DFT results

Q: What does PBEsol give for Hf₆ZrTi₂ in P6/mmm?
A: The bulk modulus is 113 GPa.

Task: estimate the WC result for an aluminum atom occupying a tantalum lattice site in wolframite-type ScTaO₄ in P2/c (1 in 4).
Answer: net spin moment of the cell 2 μB and largest spin moment on one atom 0.719 μB

Q: What does r2SCAN+rVV10 give for MnIr2Ni6 in P-1 (remark: not the ground state)?
A: The magnetic moment is 0.95 μB/atom.

Q: What does r2SCAN give for Ru₈PtRh₃ in P-1 (middle pair)?
A: The density of states within about 0.4 eV of the Fermi level is 0.981 states/eV per atom and the interaction energy of the pair (negative for attraction) is -0.011 eV.

Q: What does r2SCAN give for Li3CeBiAs in C2/m?
A: The magnetic moment is 0.17 μB/atom.

Q: What does PBEsol give for the (10-11) facet of Au₂Sn₃ in R-3c (11.7 Å film)?
A: The work function is 4.47 eV.

Task: estimate the PBEsol result for the neutral mercury vacancy in Tl₂HgSiTe₄ in I-42m (32-atom cell) (remark: doubtful: the moment doesn't fit the electron count, so bands are partly filled on this k-mesh).
Answer: calculated widest gap near the Fermi level 0.204 eV and calculated gap between filled and empty levels 0.000 eV

Task: estimate the TASK result for NbSn2ReSe8 in Cm.
Answer: density of states within about 0.4 eV of the Fermi level 0.383 states/eV per atom

In the lab, AgAlS2 (P3m1) shows a volume of 18.14 Å³/atom (diffraction).
Q: What does r2SCAN give for AgAlS2 in Fdd2?
A: The volume is 21.2 Å³/atom.

Task: estimate the MGGAC result for a tin atom occupying a germanium lattice site in CuInGeO₄ in Cc (1 in 4).
Answer: calculated widest gap near the Fermi level 0.275 eV and calculated gap between filled and empty levels 0.275 eV

Task: estimate the LDA result for a neutral selenium-on-tellurium antisite defect in LaAgSeTe in P2₁/c (32-atom cell, from the pure elements) (remark: doubtful: it includes the strain energy of another functional's geometry).
Answer: formation energy -0.11 eV

Task: estimate the r2SCAN+D3(BJ)+SOC result for Zn₄Hg₄TeSSe₆ in Pm (remark: doubtful: it includes the strain energy of another functional's geometry).
Answer: formation energy -0.49 eV/atom

Task: estimate the HSE06 result for the (110) facet of In₃Ga₂Sn₂ in C2/m (9.1 Å film).
Answer: density of states within about 0.2 eV of the Fermi level 0.329 states/eV per atom

Task: estimate the PBEsol result for the (110) facet of HfFeRhAl in F-43m (10.8 Å film).
Answer: surface energy 2.43 J/m2

Q: What does mTASK give for the (110) facet of TiTaWRu in P4mm (13.3 Å film)?
A: The work function is 4.01 eV.

Q: What does r2SCAN give for Pb substituting for Ba in BaSc2ZrO6 in Pmn21 (1 in 4)?
A: The calculated widest gap near the Fermi level is 4.000 eV and the calculated gap between filled and empty levels is 4.000 eV.